Computed values

## SrPtAl (P-62m)
PET-OMAD-S (machine-learned potential) results
average volume per atom: 21.1 A^3/atom

## A15 V3Ir (Pm-3n)
HISS results
average volume per atom: 13.1 A^3/atom
observed: volume = 13.70 Å³/atom (diffraction)

## Pb2AlTaO6 (Fm-3m)
WC results
average volume per atom: 12.1 A^3/atom

## AlBN2 (P-4m2), -1% biaxial strain in the (001) plane
rSCAN results
average volume per atom: 7.9 A^3/atom

## K2GaBC2 (C2/m)
DFT (r2SCAN) results
average volume per atom: 14.6 A^3/atom

## In4Sb3Bi (Amm2)
SOGGA results
average volume per atom: 35.1 A^3/atom

## Pt3Zn (P4/mmm)
SevenNet-l3i5 (machine-learned potential) results
average volume per atom: 15.1 A^3/atom
observed: Pt3Zn (Pm-3m): volume = 14.75 Å³/atom (diffraction)

## Cs2AgTaSe4 (Fddd)
PET-MAD-S 1.6 (machine-learned potential) results
average volume per atom: 35.7 A^3/atom